First-principles data

Task: estimate the DFT (PBEsol) result for the (110) surface of zinc-blende AlP in F-43m (11.7 Å film).
Answer: E_vac − E_CBM 4.5 eV

Task: estimate the DFT-LDA result for a 2D sheet of As2Se2S.
Answer: E_vac − E_CBM 3.7 eV

Q: What does DFT (PBEsol) give for the (11-20) surface plane of MgGeN2 in No. 156 (t_film = 16.0 Å)?
A: The E_vac − E_CBM is 4.1 eV.

Q: What does DFT-LDA give for the (0 1 0) surface plane of Al2GeSiO7 in No. 8 (t_film = 7.8 Å)?
A: The E_vac − E_CBM is 4.8 eV.

Q: What does DFT (PBEsol) give for the (1 0 0) surface plane of SiHfO4 in No. 125 (t_film = 10.1 Å)?
A: The E_vac − E_CBM is 3.6 eV.

Task: estimate the DFT (PBE) result for the (0 1 0) surface plane of SiO2 in No. 33 (t_film = 10.6 Å).
Answer: E_vac − E_CBM 4.2 eV
Measurements on SiO2 (amorphous) find an electron affinity of 0.9 eV (298 K).

Task: estimate the revPBE+D3(BJ) result for the (11-20) surface of AlB3N4 in P3m1 (4.1 Å film).
Answer: E_vac − E_CBM 3.4 eV

Q: What does DFT (PBEsol) give for a (100)-oriented slab of Mg4ZnO5 (t_film ≈ 13 Å, surface ∥ parent {211}_cubic, outermost Mg → Ca)?
A: The E_vac − E_CBM is 2.4 eV.

Task: estimate the rev-vdW-DF2 result for a sheet of SnTe in R-3m (2 layers).
Answer: E_vac − E_CBM 4.3 eV
As measured, SnTe (cubic, Fm-3m) has an electron affinity of 4.5 eV (298 K).

Q: What does DFT (PBE) give for the (0 0 1) surface plane of KNa2AuO2 in No. 58 (t_film = 4.0 Å)?
A: The E_vac − E_CBM is 0.9 eV.

Q: What does DFT (PBE) give for the (0 1 0) surface plane of Cd2ZnSTe2 in No. 8 (t_film = 4.4 Å)?
A: The E_vac − E_CBM is 3.5 eV.

Q: What does DFT (PBE) give for the (11-20) surface of ZnSiN2 in P3m1 (9.1 Å film)?
A: The E_vac − E_CBM is 4.0 eV.

Task: estimate the rev-vdW-DF2 result for a 2D sheet of alpha-GeSe (2L).
Answer: E_vac − E_CBM 3.7 eV
Experiment gives GeSe (Pnma) an electron affinity of 4.27 eV (ionisation energy less the band gap).

Task: estimate the DFT (PBE) result for the (11-20) surface plane of hexagonal CdSe (t_film = 8.6 Å).
Answer: E_vac − E_CBM 4.2 eV
In experiments on CdSe (wurtzite, P63mc), the electron affinity is 4.95 eV (300 K).

Q: What does HSE06@PBE give for a (11-20) film of GaAlP2 (about 8 Å thick ({110} on the underlying cubic axes), with As for the outermost P)?
A: The E_vac − E_CBM is 3.9 eV.

Task: estimate the DFT (PBEsol) result for the (11-20) surface plane of BAlAsSb in No. 156 (t_film = 5.6 Å).
Answer: E_vac − E_CBM 4.1 eV